HSE06, as a correction to r²SCAN+rVV10 predicts that the (100) HgZn2Te3 surface (No. 44) has a HSE06 ionization potential of 5.42 eV and an EA (HSE06, most stable surface) of 3.91 eV.

HSE06, as a correction to r²SCAN+rVV10 predicts that the (010) DyClF2 surface (No. 63) (remark: 4f levels left out) has a HSE06 ionization potential of 8.92 eV and an EA (HSE06, most stable surface) of 2.29 eV.

HSE06, as a correction to r²SCAN+rVV10 gives the (0001) surface of HgAl2Se2 (R-3m) (remark: from the mean of two faces 0.3 eV apart) a HSE06 ionization potential of 5.89 eV and an EA (HSE06, most stable surface) of 4.08 eV.

HSE06, as a correction to r²SCAN+U+rVV10 predicts that the (110) inverse spinel NiGa2O4 surface (No. 74) has a HSE06 ionization potential of 6.62 eV and an electron affinity χ calculated with HSE06 of 3.47 eV.

HSE06, as a correction to r²SCAN+rVV10 predicts that the (110) AgMgGaTe3 surface (No. 81) (against: water) has a HSE06 ionization potential of 5.62 eV and an electron affinity χ calculated with HSE06 of 4.05 eV.

HSE06, as a correction to r²SCAN+rVV10 predicts that the (110) In2MoO6 surface (No. 136) has a HSE06 ionization potential of 8.26 eV and an EA (HSE06, most stable surface) of 5.93 eV.

HSE06, as a correction to r²SCAN+rVV10 gives the (0001) Sc6WO12 surface (No. 148) a HSE06 ionization potential of 7.75 eV and an EA (HSE06, most stable surface) of 3.07 eV.

HSE06, as a correction to r²SCAN+rVV10 predicts that the (11-20) surface of CaZn2As2 (P-3m1) has a HSE06 ionization potential of 4.21 eV and an electron affinity χ calculated with HSE06 of 2.93 eV.

HSE06, as a correction to r²SCAN+rVV10 gives the (001) Sr2YSbO6 surface (No. 14) (remark: from the mean of two faces 1.2 eV apart; about 1.5 eV more on a face of like energy) a HSE06 ionization potential of 5.97 eV and an EA (HSE06, most stable surface) of 0.10 eV.

HSE06, as a correction to r²SCAN+rVV10 predicts that the (001) BaCrF5 surface (No. 19) has a HSE06 ionization potential of 7.16 eV and an EA (HSE06, most stable surface) of 1.30 eV.

HSE06, as a correction to r²SCAN+rVV10 predicts that the (211) Ba4Nb6O19 surface (No. 197) (remark: from the mean of two faces 1.6 eV apart; the crystal distorts in a learned potential) has a HSE06 ionization potential of 7.01 eV and an electron affinity χ calculated with HSE06 of 4.47 eV.

HSE06, as a correction to r²SCAN+rVV10 gives the (110) Cd2SnGeP4 surface (No. 82) a HSE06 ionization potential of 5.58 eV and an EA (HSE06, most stable surface) of 4.11 eV.

HSE06, as a correction to r²SCAN+rVV10 predicts that the (110) chalcopyrite CuAlTe2 surface has a HSE06 ionization potential of 5.42 eV and an electron affinity χ calculated with HSE06 of 3.16 eV.

HSE06, as a correction to r²SCAN+rVV10 predicts that the (100) surface of wurtzite-derived Mg2SbN3 (Cmc21) has a HSE06 ionization potential of 5.47 eV and an EA (HSE06, most stable surface) of 2.57 eV.

HSE06, as a correction to r²SCAN+rVV10 gives the (100) CuAu-I Ga0.5Al0.5As surface a HSE06 ionization potential of 5.54 eV and an EA (HSE06, most stable surface) of 3.57 eV.

HSE06, as a correction to r²SCAN+U+rVV10 predicts that the (100) Ni2Mn3O8 surface (No. 12) has a HSE06 ionization potential of 6.43 eV and an EA (HSE06, most stable surface) of 3.56 eV.

HSE06, as a correction to r²SCAN+rVV10 predicts that the (001) surface of Pb3SnTe4 (P4/mmm) has a HSE06 ionization potential of 4.01 eV and an electron affinity χ calculated with HSE06 of 3.51 eV.

HSE06, as a correction to r²SCAN+rVV10 gives the (110) ordered CdSe0.5S0.5 surface (No. 122) a HSE06 ionization potential of 6.44 eV and an EA (HSE06, most stable surface) of 4.59 eV.

HSE06, as a correction to r²SCAN+rVV10 predicts that the (010) surface of LiAlSe2 (Pna21) has a HSE06 ionization potential of 6.89 eV and an EA (HSE06, most stable surface) of 2.67 eV.

HSE06, as a correction to r²SCAN+rVV10 gives the (010) Cu2ZnSiTe2S2 surface (No. 42) (remark: a learned potential puts a cut that couldn't be used 0.13 J/m² lower) a HSE06 ionization potential of 5.27 eV and an EA (HSE06, most stable surface) of 4.30 eV.

HSE06, as a correction to r²SCAN predicts that the (001) CuNbO3 surface (No. 12) (atoms: as cut) has a HSE06 ionization potential of 4.56 eV and an electron affinity χ calculated with HSE06 of 2.35 eV.

HSE06, as a correction to r²SCAN+rVV10 gives the (100) MoSb2O6 surface (No. 42) (remark: a learned potential puts a cut that couldn't be used 0.05 J/m² lower) a HSE06 ionization potential of 7.45 eV and an EA (HSE06, most stable surface) of 4.44 eV.

HSE06, as a correction to r²SCAN+rVV10 predicts that the (102) CuHg2AlSe4 surface (No. 121) (against: water) has a HSE06 ionization potential of 5.77 eV and an electron affinity χ calculated with HSE06 of 4.90 eV.

HSE06, as a correction to r²SCAN+rVV10 predicts that the (102) defect chalcopyrite CdGa2Te4 surface (No. 82) has a HSE06 ionization potential of 5.70 eV and an EA (HSE06, most stable surface) of 3.87 eV.

HSE06, as a correction to r²SCAN+rVV10 predicts that the (11-20) ErInO3 surface (No. 185) (remark: 4f levels left out) has a HSE06 ionization potential of 6.66 eV and an electron affinity χ calculated with HSE06 of 3.15 eV.

HSE06, as a correction to r²SCAN+rVV10 gives the (001) surface of AgIn3As2S2 (P-4m2) a HSE06 ionization potential of 5.70 eV and an EA (HSE06, most stable surface) of 4.91 eV.

HSE06, as a correction to r²SCAN+rVV10 gives the (102) CuHg2GaS4 surface (No. 121) a HSE06 ionization potential of 5.91 eV and an electron affinity χ calculated with HSE06 of 4.84 eV.

HSE06, as a correction to r²SCAN+rVV10 gives the (110) Ga2TeS2 surface (No. 109) a HSE06 ionization potential of 6.02 eV and an EA (HSE06, most stable surface) of 3.06 eV.

HSE06, as a correction to r²SCAN+rVV10 gives the (100) GeSeS surface (No. 14) a HSE06 ionization potential of 6.40 eV and an EA (HSE06, most stable surface) of 3.89 eV.

HSE06, as a correction to r²SCAN+rVV10 gives the (20-1) Bi2AsS2 surface (No. 12) a HSE06 ionization potential of 4.25 eV and an electron affinity χ calculated with HSE06 of 3.64 eV.

HSE06, as a correction to r²SCAN+rVV10 predicts that the (0001) 1T-ZrSe2 surface (No. 164) has a HSE06 ionization potential of 6.08 eV and an electron affinity χ calculated with HSE06 of 5.11 eV. When ZrSe2 (P-3m1) is measured, the ionisation energy is 6.12 eV (single crystal, (001) face, photoemission) and the electron affinity is 5.02 eV ((001) face, photoemission threshold minus known band gap).

HSE06, as a correction to r²SCAN+rVV10 gives the (110) cubic CdSe surface (No. 216) a HSE06 ionization potential of 6.21 eV and an EA (HSE06, most stable surface) of 4.63 eV. As measured, CdSe (P63mc) has an electron affinity of 4.95 eV (approximate value). As measured, CdSe (wurtzite, P63mc) has an ionisation energy of 6.62 eV ((110) face, photothreshold).